Simulation summary

DFT-PBE run on HfZrSi₂O₈ (I-4, no. 82), +2% uniaxial strain along [001] finished: effective mass of electrons = 6.85 m0
DFT-PBE run on GeSi₂O₆ (C222, no. 21), +1% uniaxial strain along [001] finished: computed minimum direct energy gap = 4.318 eV
r2SCAN+D3(BJ)-ATM run on Si₄C₃Ge (Pm, no. 6), +1% biaxial strain in the (001) plane finished: computed electronic band gap = 0.0 eV
EAM (force field) run on Ti₄AgCu₃ (Amm2, no. 38) (remark: doubtful: it relaxed to a cell whose proportions differ from the given one's by over 8%) finished: volume per atom = 16 Å³/atom
MS2 run on cubic perovskite cesium cadmium fluoride (Pm-3m, no. 221) finished: volume per atom = 18 Å³/atom
DFT (LDA) run on HgZnSe₂ (R-3m, no. 166) (remark: doubtful: it includes the strain energy of another functional's geometry) finished: E_f = -0.2 eV per atom
PBE0 run on MoSSe (P-6m2, no. 187), +2% biaxial strain in the (0001) plane finished: computed electronic band gap = 1.3 eV; vs expt.: MoSSe (P3m1): band gap 1.96 eV (film, 1 layer, 13 K, scanning tunnelling spectroscopy)
DFT-PBEsol run on orthorhombic barium plumbate, started as C2/m finished: computed minimum direct energy gap = 0.246 eV